## PtTeSe, freestanding sheet
HSE06 hybrid DFT results
remark: doubtful
conduction band minimum below the vacuum level: 3.69 eV

## NiPtMn2 (I4/mmm)
GGA-PBEsol results
remark: not the ground state; doubtful: it includes the strain energy of another functional's geometry
heat of formation: -0.09 eV atom⁻¹

## YScO3 (R32), N substituting for O (site 1 of 2), 1 in 18
GGA-PBEsol results
substitution energy E_sub: 5.50 eV

## GaAl2P3 (P3m1), (11-20) face, 3.8 Å thick layer
HSE06@PBE results
calculated electronic band gap: 2.90 eV

## PZT 50/50 (P4/mmm)
SevenNet-0 (machine-learned potential) results
heat of formation: -2.36 eV atom⁻¹

## TiMoS2Te2 (P3m1), Sc substituting for Ti (ScTi), substituted fraction x = 1/4
r2SCAN meta-GGA results
DOS within ~0.4 eV of E_F: 0.311 states/eV per atom

## BaPtP (P213), neutral missing P atom (VP), 24 atoms/cell
r2SCAN meta-GGA results
DOS within ~0.4 eV of E_F: 0.384 states/eV per atom

## Nb2CN (R-3m), (10-10) face, 4.5 Å thick layer
GGA-PBE results
DOS within ~0.2 eV of E_F: 0.639 states/eV per atom

## GaAlB4N6 (Cm), Pb substituting for Al (PbAl), substituted fraction x = 1/6
HSE06 hybrid DFT results
calculated maximum gap around the Fermi energy: 2.201 eV
calculated energy gap between occupied and unoccupied states: 1.210 eV
total spin moment per cell: 1 μB
largest single-site spin moment (m_max): 0.215 μB

## V2AlB2 (Cmmm)
DFT-LDA results
calculated electronic band gap: 0.00 eV

## CaC2-type barium peroxide, (001) face, 13.7 Å thick layer
GGA-PBEsol results
conduction band minimum below the vacuum level: 2.30 eV

## GaAlSb2 (P3m1), (11-20) surface, 11.0 Å film
r2SCAN meta-GGA results
E_vac − E_VBM: 5.06 eV

## Sn4S5Se2Te (Cm), I substituting for Se (ISe), substituted fraction x = 1/4
AM05 results
remark: doubtful: it includes the strain energy of another functional's geometry
substitution energy E_sub: 0.04 eV

## aluminum chloride (Pm-3m)
r2SCAN meta-GGA results
volume per atom: 25.0 Å^3/atom
lab value: AlCl3 (C2/m): volume = 22.09 Å³/atom (diffraction)

## CaHfIrZn (F-43m)
GGA-PBEsol results
DOS within ~0.2 eV of E_F: 0.552 states/eV per atom
average Fermi velocity: 5.489 10⁵ m/s

## HfZrN2 (P-6m2)
WC results
remark: doubtful: it includes the strain energy of another functional's geometry
heat of formation: -2.12 eV atom⁻¹